Task: estimate the PBEsol result for ordered Mg0.5Zn0.5O (P3m1) (-1% uniaxial strain parallel to [0001]).
Answer: a 3.273 Å, unit-cell parameter c 15.25 Å, density ρ 4.284 g/cm^3, mean nearest-neighbour (NN) spacing 1.971 Å, d_min(O–first shell) 1.960 Å and longest O–neighbour distance in the first coordination sphere 1.989 Å

Task: estimate the PBE result for a 2D sheet of ordered Zr0.5Ti0.5Se2.
Answer: a 3.675 Å, unit cell dimension b 6.368 Å, mean nearest-neighbour (NN) spacing 2.606 Å, vertical distance between the top and bottom atoms 3.180 Å, d_min(Zr–first shell) 2.684 Å and longest Zr–neighbour distance in the first coordination sphere 2.684 Å

Task: estimate the PBEsol result for CaCu5-type lanthanum pentanickel.
Answer: a 4.922 Å, unit-cell parameter c 3.921 Å, density ρ 8.727 g/cm^3 and mean nearest-neighbour (NN) spacing 2.491 Å
Measurements on it find a = 5.018 Å (X-ray diffraction) and a density of 8.3 g/cm³ (298 K, as-cast).

Q: What does PBE+D3(BJ) give for ordered W0.5Mo0.5S2 (P-6m2) (-1.2% (0001) biaxial strain)?
A: The a is 3.113 Å, the unit-cell parameter c is 12.15 Å, the density ρ is 6.644 g/cm^3, the mean nearest-neighbour (NN) spacing is 2.395 Å, the d_min(S–first shell) is 2.391 Å and the longest S–neighbour distance in the first coordination sphere is 2.400 Å.

Q: What does PBE give for Sn2CSe6 (C222) (P = 4.5 GPa)?
A: The a is 5.885 Å, the unit cell dimension b is 12.84 Å, the unit-cell parameter c is 7.179 Å, the density ρ is 4.427 g/cm^3, the mean nearest-neighbour (NN) spacing is 2.227 Å and the d_min(C–first shell) is 1.968 Å.

Q: What does PBE give for TiWN2 (R-3m) (P = 4.5 GPa)?
A: The a is 2.993 Å, the unit-cell parameter c is 15.12 Å, the density ρ is 11.03 g/cm^3, the mean nearest-neighbour (NN) spacing is 2.122 Å, the d_min(N–first shell) is 2.105 Å and the longest N–neighbour distance in the first coordination sphere is 2.174 Å.

Task: estimate the r2SCAN result for HfZrTiN3 (P3m1) (+1.2% biaxial strain in the (0001) plane).
Answer: a 3.196 Å, unit-cell parameter c 7.620 Å, density ρ 8.861 g/cm^3, mean nearest-neighbour (NN) spacing 2.214 Å, d_min(N–first shell) 2.167 Å and longest N–neighbour distance in the first coordination sphere 2.321 Å

Q: What does PBE give for ZrRuNiSi2 (I-4m2)?
A: The a is 3.835 Å, the unit-cell parameter c is 9.991 Å, the density ρ is 6.940 g/cm^3 and the mean nearest-neighbour (NN) spacing is 2.457 Å.

Task: estimate the PBEsol result for Cd2SeTe (R3m) (-2.4% biaxial strain in the (0001) plane).
Answer: a 4.343 Å, unit-cell parameter c 22.27 Å, density ρ 5.908 g/cm^3, mean nearest-neighbour (NN) spacing 2.662 Å, d_min(Cd–first shell) 2.621 Å and longest Cd–neighbour distance in the first coordination sphere 2.799 Å

Q: What does PBEsol give for NiAgCuAl (F-43m)?
A: The a is 5.937 Å, the density ρ is 8.162 g/cm^3 and the mean nearest-neighbour (NN) spacing is 2.571 Å.

Task: estimate the PBE result for SnGe2SiO8 (Pmmm) (+1.5% biaxial strain in the (001) plane).
Answer: a 2.988 Å, unit cell dimension b 6.463 Å, unit-cell parameter c 6.409 Å, density ρ 5.636 g/cm^3, mean nearest-neighbour (NN) spacing 1.914 Å and d_min(O–first shell) 1.866 Å

Q: What does PBE give for gallium(III) nitride?
A: The a is 3.218 Å, the unit-cell parameter c is 5.242 Å, the density ρ is 5.917 g/cm^3, the mean nearest-neighbour (NN) spacing is 1.967 Å and the smallest separation between any gallium atom and another atom is 1.967 Å.
As measured, it has a = 3.189, c = 5.186 Å (wurtzite, quoted experimental value) and a density of 6.095 g/cm³ (wurtzite, 300 K).

Task: estimate the PBE result for ordered Hf0.25Ti0.75Si (Pm) (+1.5% (001) biaxial strain).
Answer: a 5.155 Å, unit cell dimension b 3.736 Å, unit-cell parameter c 6.559 Å, density ρ 5.711 g/cm^3, mean nearest-neighbour (NN) spacing 2.534 Å and d_min(Ti–first shell) 2.583 Å

Task: estimate the PBE+D3(BJ) result for TiReS3Se (P3m1) (-2% biaxial strain in the (0001) plane).
Answer: a 3.221 Å, unit-cell parameter c 23.53 Å, density ρ 6.428 g/cm^3, mean nearest-neighbour (NN) spacing 2.413 Å, d_min(Ti–first shell) 2.382 Å and longest Ti–neighbour distance in the first coordination sphere 2.525 Å

Q: What does PBEsol give for FeCo2Ni3 (C2/m) (P = 5 GPa)?
A: The a is 7.838 Å, the unit cell dimension b is 3.420 Å, the unit-cell parameter c is 4.915 Å, the density ρ is 9.378 g/cm^3, the mean nearest-neighbour (NN) spacing is 2.412 Å and the d_min(Ni–first shell) is 2.417 Å.

Q: What does PBEsol give for Fe9PtSn2 (Cmmm)?
A: The a is 5.247 Å, the unit cell dimension b is 15.74 Å, the unit-cell parameter c is 3.731 Å, the density ρ is 10.08 g/cm^3 and the mean nearest-neighbour (NN) spacing is 2.588 Å.